Simulation summary

[r2SCAN] La3CoBi (I4/mcm): ΔHf = -0.5 eV per atom
[r2SCAN] LuLaO2 (R-3m, No. 166), (11-20) surface, film 8.4 angstroms in thickness: density of states within about 0.2 eV of the Fermi energy = 0.453 states/eV per atom
[r2SCAN] PdAgZn2 (Fm-3m), (110) surface, 10.8 Å film: mean nearest-neighbor separation = 2.614 angstrom, geometric slab thickness excluding atomic radii = 8.823 angstrom, minimum distance between any two atoms = 2.544 angstrom
[r2SCAN] Sc4Pd2AgIn (R-3m, No. 166), neutral Sc vacancy (8-fold site), 32-atom simulation cell: average outward displacement of the defect's nearest neighbors = -0.279 angstrom, maximum host-atom displacement Δr_max = 0.952 angstrom
[MVS] ZrIn2 (I41/amd, No. 141), (001) surface, film 13.6 angstroms in thickness: workfunction = 3.9 eV
[SevenNet-0 (machine-learned potential)] La3InO3 (C2/m, No. 12), neutral interstitial C, 28-atom cell, chemical potentials of the pure elements: formation enthalpy = 1.4 eV
[WC] omega-phase Ti, substitutional Si (11-fold site), 1 of 36 replaced (remark: doubtful: it includes the strain energy of another functional's geometry): substitutional energy = -1.3 eV
[r2SCAN] Ta3V2C5 (I4/mmm, No. 139), (110) surface, film 4.3 angstroms in thickness (remark: doubtful): workfunction = 3.4 eV
[LDA] Cs2MoOBr5 (I4mm, No. 107): harmonic mean of the directional hole effective masses = 2.389 mₑ, largest local magnetic moment (spin contribution) = 0.802 μB
[B3LYP] rutile-type SiO2, neutral O vacancy, 24-atom simulation cell: calculated widest band gap in the vicinity of the Fermi level = 5.468 eV, calculated energy of the lowest unoccupied state relative to the highest occupied state = 5.468 eV [experiment: undoped SiO2 (P42/mnm): optical gap = 8.75 eV (single crystal, 290 K, optical absorption threshold)]
[HSE06] Cd2OS (Cmc21), (110) surface, 3.5 Å film: calculated E_gap = 3.0 eV
[PBEsol] CrNbCN (R3m, No. 160), (11-20) surface, film 4.6 angstroms in thickness: magnetic moment per atom = 0.1 μB per atom